Simulation summary

cadmium metavanadate(010) (space group C2/m), 3.6 Å thick film
functional: GGA-PBEsol
γ_surf: 0.42 J/m2

W2MoCrN4 (space group Cm), C incorporated on the N sublattice (C_N) (next to 3 Cr and 3 W), 1 of 12 replaced
functional: PBE+rVV10L
remark: doubtful: it includes the strain energy of another functional's geometry
ΔE_sub: 0.38 eV

InGaO3 (space group R3c)
functional: GGA-PBEsol
volume: 11.1 A^3/atom
observed: InGaO3 (P63/mmc): volume = 11.42 Å³/atom (diffraction)

ordered Ru2Ge0.5Si0.5 (space group Pmn2_1)
functional: GGA-PBEsol
calculated density: 10.57 g cm⁻³
mean NN distance: 2.462 Å
a: 4.034 Å
lattice constant b: 5.281 Å
lattice parameter c: 7.449 Å
average distance from Ru to its 13 nearest neighbors: 2.713 Å

CoNiSi4(101) (space group P4/mmm), 12.3 Å thick film
functional: GGA-PBE
WF: 4.90 eV

ordered Hf0.5Zr0.5CoNiSi2 (space group C2/m)
functional: GGA-PBEsol
electronic density of states near the Fermi level (within about 0.4 eV): 0.653 states/eV per atom

GaBP2 (space group R3m), Zn incorporated on the Ga sublattice (Zn_Ga), 1 of 7 replaced
functional: PBEsol+D3
remark: doubtful
computed highest occupied to lowest unoccupied eigenvalue gap: 0.000 eV

yttrium monoaluminate(11-20) (space group R-3c), 10.6 Å thick film
functional: r²SCAN
mean NN distance: 1.932 Å
height difference between the highest and lowest nuclei in the film: 9.780 Å
separation of the closest pair of atoms: 1.810 Å

HfTiC2 (space group Pmmn)
functional: GGA-PBE
heat of formation: -0.90 eV/atom

α-quartz germanium(IV) oxide(0001), 5.6 Å thick film
functional: DFT-LDA
mean NN distance: 1.694 Å
height difference between the highest and lowest nuclei in the film: 4.494 Å
separation of the closest pair of atoms: 1.629 Å

CuPt-ordered GaAs0.5Sb0.5, Si incorporated on the Ga sublattice (Si_Ga) (next to 1 As and 3 Sb), 1 of 14 replaced
functional: GGA-PBE
a: 4.248 Å
lattice parameter c: 20.72 Å
average distance from the dopant site to its 4 nearest neighbors: 2.557 Å
relative change in volume per atom: 0.477 %

L10 NiCu(110), 14.0 Å thick film
functional: GGA-PBE
remark: doubtful
electronic density of states near the Fermi level (within about 0.2 eV): 1.356 states/eV per atom

GaBAl2As2Sb2 (space group Cm)
functional: r²SCAN
volume: 23.1 A^3/atom

SnGe2SiO8 (space group Imm2)
functional: GGA-PBEsol
computed largest energy gap near the Fermi level: 1.748 eV
computed highest occupied to lowest unoccupied eigenvalue gap: 1.748 eV

PtIr2PdGe2Si2 (space group Pm)
functional: WC
remark: doubtful: it includes the strain energy of another functional's geometry
heat of formation: -0.59 eV/atom

ordered Cd0.25Mg0.5Zn0.25O (space group Amm2)
functional: MACE-MPA-0 (machine-learned potential)
volume: 14.0 A^3/atom